First-principles data

Sc2FeGa4Sn2 (space group I4/mmm), (001) biaxial strain, ε∥ = +1.5%, ε⊥ = 0 / DFT (LDA) / strain energy Es: 5.420 meV per atom / half-trace of the in-plane stress tensor (compression negative): 3.074 GPa
C6H10Cl4N4Sn (space group P-1), at a pressure of 1.5 GPa / DD-RSH-CAM / calculated smallest direct gap: 3.672 eV
BaIr2Ga5 (space group Immm) / SevenNet-0 (machine-learned potential) (remark: without LO-TO splitting) / highest-frequency Γ mode without LO–TO splitting: 252 cm-1
Y3GaO6 (space group Cmc21) / hybrid DFT (HSE06) / calculated smallest direct gap: 5.535 eV / median optical transition energy E_med: 10.87 eV [measured: band gap = 5.49 eV (powder, UV-visible absorption)]
KCaTa2O6 (space group Cmmm) / DFT (LDA) (remark: doubtful: it includes the strain energy of another functional's geometry) / formation energy: -3.3 eV/atom
Mg2RhAu3Zn10 (space group Cm) / DFT (r2SCAN) / cell volume per atom: 16 Å^3/atom
C2I4O2Pt2 (space group C2/c), under biaxial strain of -1.6% in the (010) plane / sX-LDA / calculated smallest direct gap: 2.172 eV
ordered GeSe0.25Te0.75 (space group Cm), under biaxial strain of -1.2% in the (001) plane / DFT (r2SCAN) / cell volume per atom: 27 Å^3/atom
layered lithium chromium oxide, ε_[0001] = +1.6%, uniaxial / DFT (r2SCAN) (remark: not the ground state) / calculated band gap: 2.2 eV
Na5InF8 (space group R-3m) / hybrid DFT (HSE06) / calculated smallest direct gap: 6.708 eV
Mo3VS8 (space group P6_3/mmc) / r2SCAN+rVV10 / formation energy: -1.1 eV/atom
Ir8CuAg (space group P4/m) / MACE-MPA-0 (machine-learned potential) / lowest Γ-point phonon frequency excluding acoustic modes (imaginary reported as negative): 86.40 cm-1
InAl6P2As5 (space group Imm2) / PET-OMAD-S (machine-learned potential) / bulk modulus: 69 GPa
Mo2InGaO8 (space group Imm2), at a pressure of 2.5 GPa / DFT (PBEsol) / net magnetization: 0.1 μB per atom
MnRu3Al2 (space group P4/mmm) / OFR2 (remark: not the ground state; doubtful: it includes the strain energy of another functional's geometry) / formation energy: -0.5 eV/atom
YSc2S3 (space group P-3m1) / DFT (PBEsol) / formation energy: -2.0 eV/atom
HgSnBi2 (space group P4/mmm) / hybrid DFT (HSE06) (remark: doubtful: it includes the strain energy of another functional's geometry) / formation energy: 0.1 eV/atom
Ca2YRuO6 (space group C2/m) / DFT (PBEsol) (remark: not the ground state) / highest spin moment of any atom: 1.950 μB
delafossite ScCuO2 (space group R-3m), under biaxial strain of +1.5% in the (0001) plane / PBEsol+U / electron effective mass m*: 0.78 m₀
NbCrMo2C2N2 (space group P-3m1) / DFT (r2SCAN) / electronic density of states near the Fermi level (within about 0.4 eV): 0.386 states/eV per atom
W2CrMn (space group Fm-3m) / DFT (r2SCAN) / C44: 126.5 GPa / isotropic Poisson ratio (VRH): 0.310 / speed of sound (longitudinal, polycrystalline): 5.728 km s⁻¹ / transverse sound velocity vt of the polycrystalline aggregate: 3.006 km s⁻¹ / Debye temperature ΘD from the average sound velocity: 421.2 K
Cs3RbOI2 (space group Immm) / PET-OMat-S (machine-learned potential) / cell volume per atom: 47 Å^3/atom
BaSrNi2Sn2 (space group Cm), +1.5% biaxial strain in the (001) plane / PET-MAD-S 1.6 (machine-learned potential) / cell volume per atom: 27 Å^3/atom
Nb2Co3Sn2 (space group R3m) / DFT (PBEsol) / cell volume per atom: 15 Å^3/atom
MgNbOsAl (space group F-43m) / PBEsol+DMFT / maximum dynamically screened moment of a d shell in the paramagnetic state: 0.048 μB / maximum short-time (τ = 0) d-shell moment: 1.711 μB
COS (space group R3m), at 2 GPa / DFT (LDA) / lowest Γ-point phonon frequency excluding acoustic modes (imaginary reported as negative): 151.2 cm-1
YPd2Bi (space group P4/mmm), P4/mmm order with 67% unlike pairs / DFT (PBEsol) (remark: doubtful) / electronic density of states near the Fermi level (within about 0.4 eV): 0.503 states/eV per atom
ordered InP0.8As0.2 (space group R-3m) / DFT (r2SCAN) (remark: doubtful) / electronic density of states near the Fermi level (within about 0.2 eV): 0.443 states/eV per atom
K2SI3Br3 (space group Fmm2), under biaxial strain of +1.6% in the (001) plane / DFT (LDA) / cell volume per atom: 31 Å^3/atom
BaSrZnBi2 (space group Cmc2_1) / DFT (r2SCAN) / calculated band gap: 0.3 eV
CoPt (space group P-3m1), under biaxial strain of -0.5% in the (0001) plane / EAM (force field) / strain energy Es: 0.739 meV per atom / half-trace of the in-plane stress tensor (compression negative): -1.796 GPa
Pd6Si (space group P4/mmm), at a pressure of 4 GPa / hybrid DFT (HSE06) / calculated band gap: 0.0 eV